First-principles data

We ran r2SCAN+rVV10 on antifluorite Li2O and found that its volume is 7.9 Å^3/atom. As measured, Li2O (Fm-3m) has a volume of 8.18 Å³/atom (diffraction).

We ran DFT-r2SCAN on La2CuSi2 (space group C2/m) and found that its ΔEf is -0.70 eV per atom.

When orthorhombic Sc5Pt4Ge6 (scandium platinum germanide) (space group Immm) is calculated with DFT-r2SCAN, the bulk modulus B0 is 131 GPa.

We ran DFT-r2SCAN on monoclinic ordered SrHf0.875Zr0.125N2 (100) (space group C2/m) and found that its E_surf is 0.81 J/m2.

When a (112)-oriented surface of tetragonal CeZn2Al2 intermetallic (space group I4/mmm) is calculated with DFT-r2SCAN (remark: on (112), next to Al and Ce), the r2SCAN CO2* dissociation barrier is 0.54 eV.

We ran r2SCAN+rVV10 on orthorhombic Mn3Zn5 intermetallic (space group Cmmm) and found that its surface energy γ of the lowest-energy face in its most stable termination is 1.51 J/m2 and its Φ (lowest-energy face, lowest-energy termination) is 4.35 eV.

We ran DFT-r2SCAN on cubic RuSn intermetallic (space group Pm-3m) and found that its G is 70 GPa and its Young modulus is 186 GPa.

When P on Te's site in MgZn4Te5 (space group P3m1) is calculated with r2SCAN+rVV10, against HSE06's band edges, the acceptor transition level relative to the valence band maximum is 0.41 eV and the deepest defect level measured from the nearest band edge is 0.41 eV.

We ran DFT-r2SCAN on a (110)-oriented surface of tetragonal ZnGa2SnP4 (zinc gallium tin phosphide) (space group I-42m) and found that its E_surf is 0.87 J/m2.

When orthorhombic PbTi2O5 (lead titanium oxide) (space group Pmmn) is calculated with DFT-r2SCAN, the net magnetic moment μ is 0.00 μB/atom.

When orthorhombic Mg2ZnSe2S (010) (space group Cmc2_1) is calculated with r2SCAN+rVV10, the E_surf is 0.59 J/m2.

When monoclinic C5H9ON (space group P2_1/c) is calculated with r2SCAN+rVV10, the density is 1.36 g/cm3, the signed distance to the hull of all other phases (positive above) is 107 meV/atom and the cohesive energy of the solid is 4.47 eV per atom.